Computed values

We ran DFT-r2SCAN on Nb2FeIn in P4/mmm and found that its E_form is 0.00 eV atom⁻¹.

We ran DFT-r2SCAN on MgRh6Cu in C2/m and found that its E_form is -0.10 eV atom⁻¹.

When Y3Mg2Al in P-3m1 is calculated with DFT-r2SCAN, the E_form is -0.24 eV atom⁻¹.

We ran DFT-r2SCAN on Ca2Pd2As in Immm and found that its E_form is -0.91 eV atom⁻¹.

We ran DFT-r2SCAN on Ba2ScZn3Sn4 in P-4m2 and found that its E_form is -0.53 eV atom⁻¹.

We ran r²SCAN+U+rVV10 on MnInSnCl5 in C2/c and found that its E_form is -1.20 eV atom⁻¹.

We ran r²SCAN+rVV10 on Y2SnP in R-3m and found that its E_form is -1.31 eV atom⁻¹.

When Lu4Zr3O12 in P-1 is calculated with DFT-r2SCAN, the E_form is -3.82 eV atom⁻¹.

We ran DFT-r2SCAN on Li8PoO6 in R-3 and found that its E_form is -1.83 eV atom⁻¹.

When KFe(SO4)2 in P-3 is calculated with r²SCAN+U, the E_form is -1.79 eV atom⁻¹. Experiment gives KFe(SO4)2 (C2/m) a formation enthalpy of -2042 kJ/mol (powder, 298 K, high-temperature oxide melt drop solution calorimetry).

We ran DFT-r2SCAN on LaNi3P2 in C2/m and found that its E_form is -0.90 eV atom⁻¹.

When CsLi2Ca2Br7 in I4/mmm is calculated with r²SCAN+rVV10, the E_form is -2.08 eV atom⁻¹.

When FrEuPS4 in P21/m is calculated with r²SCAN+rVV10, the E_form is -1.37 eV atom⁻¹.

When Hf3GeC in Cmcm is calculated with DFT-r2SCAN, the E_form is -0.87 eV atom⁻¹.

We ran DFT-r2SCAN on Ba2Mg2Pd in C2/c and found that its E_form is -0.26 eV atom⁻¹.

When Cu4Al3 in R-3 is calculated with DFT-r2SCAN, the E_form is -0.21 eV atom⁻¹.

When Yb2RhIrO6 in C2/m is calculated with DFT-r2SCAN, the E_form is -2.15 eV atom⁻¹.

When Mg3Fe2Si3O12 in Ia-3d is calculated with r²SCAN+U, the E_form is -2.72 eV atom⁻¹.

When RbNaHfTe3 in C2/c is calculated with r²SCAN+rVV10, the E_form is -1.09 eV atom⁻¹.

When BaAg2GeSe2S2 in Fmm2 is calculated with r²SCAN+rVV10, the E_form is -0.88 eV atom⁻¹.

We ran DFT-r2SCAN on NaCaTaO4 in Cmcm and found that its E_form is -2.95 eV atom⁻¹.

When Pd8GeP2 in C2/m is calculated with DFT-r2SCAN, the E_form is -0.47 eV atom⁻¹.

We ran r²SCAN+U+rVV10 on MnTeF2 in R-3m and found that its E_form is -1.96 eV atom⁻¹.

We ran r²SCAN+rVV10 on K4Tb3HoS8 in R-3m and found that its E_form is -2.20 eV atom⁻¹.

We ran DFT-r2SCAN on Sc3AgAu2 in P4/mmm and found that its E_form is -0.67 eV atom⁻¹.

We ran r²SCAN+rVV10 on Na4P2Se6 in C2/m and found that its E_form is -0.84 eV atom⁻¹.

When C28H20Cl2F10P2Pt in P-1 is calculated with r²SCAN+rVV10, the E_form is -0.41 eV atom⁻¹.

We ran DFT-r2SCAN on Ba2IrAgC in P4/mmm and found that its E_form is -0.23 eV atom⁻¹.

We ran r²SCAN+U on LiVHP3O10 in P2/c and found that its E_form is -2.36 eV atom⁻¹.

We ran DFT-r2SCAN on LiNbCoAl in F-43m and found that its E_form is -0.31 eV atom⁻¹.

We ran r²SCAN+rVV10 on CsGeTaSe5 in P-1 and found that its E_form is -0.86 eV atom⁻¹.

When Ca3Rh2As3 in Cmcm is calculated with DFT-r2SCAN, the E_form is -1.03 eV atom⁻¹.